DFT results

LAK run on SnZrS2Se2 (Pm) (remark: doubtful: it includes the strain energy of another functional's geometry) finished: formation enthalpy = -1.0 eV/atom
DFT (r2SCAN) run on Ba2ZrSnO6 (P4/mmm) finished: formation enthalpy = -3.1 eV/atom
DFT (PBEsol) run on A15 SnNb3 finished: formation enthalpy = -0.2 eV/atom; vs measured: NbSn0.3333 (alloy, Pm-3n): formation enthalpy = -21.59 kJ/mol (298 K, Knudsen effusion mass spectrometry at high temperature)
DFT (PBE) run on Ti3HfO8 (Amm2) (remark: doubtful: it includes the strain energy of another functional's geometry) finished: formation enthalpy = -3.2 eV/atom
DFT (PBEsol) run on LiAgO (P4/mmm) finished: formation enthalpy = -1.0 eV/atom
DFT (PBEsol) run on HfO2 (Pca21) finished: formation enthalpy = -3.5 eV/atom; vs measured: HfO2 (phase not stated): formation enthalpy = -273.6 kcal/mol (298.15 K, combustion calorimetry)
DFT (PBEsol) run on Sn2CuAg (Pnnm) finished: formation enthalpy = 0.0 eV/atom
MACE-MPA-0 (machine-learned potential) run on SnSi2GeO8 (P-1) finished: formation enthalpy = -2.2 eV/atom
MACE-MPA-0 (machine-learned potential) run on In4PAs2Sb (Pm) finished: formation enthalpy = -0.2 eV/atom
SevenNet-0 (machine-learned potential) run on In4AsP3 (P-43m) finished: formation enthalpy = -0.2 eV/atom
revPBE+D3(BJ) run on Al4GaInN6 (P3m1) (remark: doubtful: it includes the strain energy of another functional's geometry) finished: formation enthalpy = -1.0 eV/atom
TPSS run on CoVTe4 (Cmmm) (remark: doubtful: it includes the strain energy of another functional's geometry) finished: formation enthalpy = 0.0 eV/atom
vdW-DF-cx run on ZnCdGe4O10 (Amm2) (remark: doubtful: it includes the strain energy of another functional's geometry) finished: formation enthalpy = -1.5 eV/atom
PET-MAD-S 1.6 (machine-learned potential) run on SiGe5P8 (Pm) finished: formation enthalpy = 0.2 eV/atom
DFT (PBEsol) run on Te2SiO6 (P21/c) finished: formation enthalpy = -1.7 eV/atom
r2SCAN+rVV10 run on HfMo3S8 (P-6m2) (remark: doubtful: it includes the strain energy of another functional's geometry) finished: formation enthalpy = -1.1 eV/atom
DFT (PBE) run on MoCo2Ge3 (Pmc21) finished: formation enthalpy = -0.1 eV/atom
PET-MAD-S 1.6 (machine-learned potential) run on AsGaSe2Te (R3m) (remark: doubtful: it includes the strain energy of another functional's geometry) finished: formation enthalpy = -0.3 eV/atom
DFT (PBE) run on GeHfO4 (P21) finished: formation enthalpy = -2.5 eV/atom
DFT (PBEsol) run on ZrSi5C6 (P31m) finished: formation enthalpy = -0.2 eV/atom
DFT (PBEsol) run on AlW2N3 (Immm) finished: formation enthalpy = -0.6 eV/atom
DFT (PBE) run on PtCo3Tm2Si4 (P-4m2) finished: formation enthalpy = -0.9 eV/atom
r2SCAN+rVV10 run on CdZn5Se3Te3 (P3m1) finished: formation enthalpy = -0.6 eV/atom
vdW-DF-cx run on SnPdCoAg (Pm) finished: formation enthalpy = 0.0 eV/atom